Compound, Space group, Theory, Result, measured
hexagonal close-packed Zn, -, MACE-MPA-0 (machine-learned potential), isotropic shear modulus μ (Hill approximation) 22.25 GPa; modulus of elasticity (Hill average) 58.82 GPa; single-crystal elastic constant C11 130.0 GPa; single-crystal elastic constant C12 55.46 GPa; single-crystal elastic constant C13 44.14 GPa; single-crystal elastic constant C33 44.21 GPa, "shear modulus 40 GPa (hcp), Young's modulus 104.5 GPa (298 K, commercially pure), C11 161 GPa (hcp), C12 36.4 GPa (single crystal, 300 K), C13 50.8 GPa (hexagonal, single crystal), C33 63.47 GPa (hcp, single crystal, 295 K, adiabatic)"
TiSi2C3, I-4m2, PET-OMat-S (machine-learned potential), isotropic shear modulus μ (Hill approximation) 70.40 GPa; modulus of elasticity (Hill average) 187.3 GPa; single-crystal elastic constant C11 380.3 GPa; single-crystal elastic constant C12 39.59 GPa; single-crystal elastic constant C13 125.8 GPa; single-crystal elastic constant C33 312.2 GPa, -
IrCu, P-6m2, PET-OMat-S (machine-learned potential), isotropic shear modulus μ (Hill approximation) 79.85 GPa; modulus of elasticity (Hill average) 213.9 GPa; single-crystal elastic constant C11 400.4 GPa; single-crystal elastic constant C12 192.5 GPa; single-crystal elastic constant C13 124.1 GPa; single-crystal elastic constant C33 337.2 GPa, -
Zn3CdSe4, P-43m, PBEsol, isotropic shear modulus μ (Hill approximation) 24.10 GPa; modulus of elasticity (Hill average) 63.96 GPa; highest Γ-point phonon frequency of the simulation cell 210.9 cm⁻¹; ΔE_mix vs. F-43m ZnSe and F-43m CdSe 12.28 meV per atom; ν (Hill average) 0.327; aggregate compressional wave velocity VP 4.148 km/s, -